Computed values

| Formula | Symmetry | System | experimental value | Functional | Remark | Result |
|---|---|---|---|---|---|---|
| a 4-atom Ti cluster on Mo(110) | - | lowest form found, unreacted with the surface | - | r2SCAN+rVV10 | this method missed its lab check | E$_{b}$/n relative to isolated adatoms (positive = attractive) 0.27 eV; single-atom removal energy, referenced to an isolated adatom on the surface 0.52 eV; formation energy per atom relative to the bulk metal -0.24 eV; binding energy per atom relative to free atoms (positive = bound) 5.11 eV; energy cost of dividing into two surface-bound clusters with 2 and 2 atoms 0.81 eV |
| ZrI$_{3}$ | P6$_{3}$/mcm, #193 | - | volume 37.78 Å³/atom (diffraction) | rev-vdW-DF2 | has imaginary modes | atomic volume 38 Å^3/atom |